We ran DFT (r2SCAN) on ordered BaSb₀.₅As₁.₅P [P1] and found that its ΔEf is -0.74 eV per atom.
We ran DFT (PBEsol) on Ag₂La₆Zn [P3̄m1] and found that its ΔEf is -0.11 eV per atom.
As measured, Hf2Rh (Fd-3m) has a formation enthalpy of -201 kJ/mol (give or take 0.016). We ran r2SCAN+SOC on Ti2Ni-type Hf₂Rh (remark: doubtful: it includes the strain energy of another functional's geometry) and found that its ΔEf is -0.64 eV per atom.
We ran hybrid DFT (HSE06) on ordered CdSe₀.₅Te₀.₅ [I4̄2d] and found that its ΔEf is -0.66 eV per atom.
When Ge₄Pd₅Pt₄ [I4/m] is calculated with DFT (r2SCAN), the ΔEf is -0.42 eV per atom.
When Cd₂Hg₄S₅Se [P1] is calculated with BLYP+D3 (remark: doubtful: it includes the strain energy of another functional's geometry), the ΔEf is -0.63 eV per atom.
We ran optPBE-vdW on ordered Ba₀.₅Ca₀.₅IrO₄ [C2] and found that its ΔEf is -1.61 eV per atom.
When BrHK₂S [P2₁/m] is calculated with DFT (r2SCAN), the ΔEf is -1.38 eV per atom.
We ran DFT (PBEsol) on Al₂AsGa₃InP₃Sb₂ [P1] and found that its ΔEf is -0.23 eV per atom.
We ran OFR2 on ordered Pb₂SnTe₂.₅Se₀.₅ [C2/m] (remark: doubtful: it includes the strain energy of another functional's geometry) and found that its ΔEf is -0.41 eV per atom.
When LaLu3O6 [Cm] is calculated with r2SCAN+D4, the ΔEf is -3.80 eV per atom.
When Ba2MgCd [P4/mmm] is calculated with DFT (LDA) (remark: doubtful: it includes the strain energy of another functional's geometry), the ΔEf is -0.19 eV per atom.
We ran hybrid DFT (HSE06) on MoTa₈ [I4/mmm] (remark: doubtful: it includes the strain energy of another functional's geometry) and found that its ΔEf is -0.05 eV per atom.
We ran hybrid DFT (HSE06) on AgAsPbS₃ [P2₁/c] and found that its ΔEf is -0.32 eV per atom.
When Ag₄MgNi₂Pd₂ [Immm] is calculated with SevenNet-l3i5 (machine-learned potential), the ΔEf is 0.00 eV per atom.
When MnO₄Ti [P2/c] is calculated with r2SCAN+rVV10 (remark: not the ground state), the ΔEf is -2.71 eV per atom.